Task: estimate the B3LYP result for Cr2AlC MAX phase (P63/mmc).
Answer: Cr spin moment 1.73 μ_B and C spin moment 0.16 μ_B

Experiment gives Ni2P (P-62m) a = 5.86, c = 3.37 Å (C22 type).
Q: What does optB88-vdW give for transjordanite (Ni$_{2}$P)?
A: The a is 5.891 angstrom and the c is 3.383 angstrom.

In experiments on CdIn2Te4 (I-4), a = 6.205, c = 12.401 Å (diffraction).
Task: estimate the PBE result for defect chalcopyrite CdIn$_{2}$Te$_{4}$ (I-4).
Answer: a 6.409 angstrom and c 12.699 angstrom

Task: estimate the r²SCAN result for alpha-CoI$_{2}$ (P-3m1).
Answer: Co spin moment 2.52 μ_B

Experimentally, Cu2Sb (P4/nmm) has a volume of 16.28 Å³/atom (diffraction).
Task: estimate the r2SCAN+D4 result for cuprostibite (Cu$_{2}$Sb).
Answer: volume 15.9 Å³/atom

Experiment gives FeSi2 (Cmce) a Debye temperature of 640 K (β).
Q: What does LDA give for β-FeSi$_{2}$?
A: The longitudinal sound velocity is 8.68 km s⁻¹, the speed of sound (shear) is 5.22 km s⁻¹ and the Debye temperature T$_{D}$ is 752 K.

As measured, MgBr2 (P-3m1) has a = 3.841 Å (CdI2 type).
Q: What does PBE+D3 give for trigonal MgBr$_{2}$ (P-3m1)?
A: The a is 3.820 angstrom and the c is 6.279 angstrom.

Experiment gives TlCl (Pm-3m) an electronic permittivity of 5.1 (table mostly at 300 K).
Q: What does HSEsol give for B2 TlCl?
A: The electronic part of the relative permittivity (ε$_{el}$) is 5.12.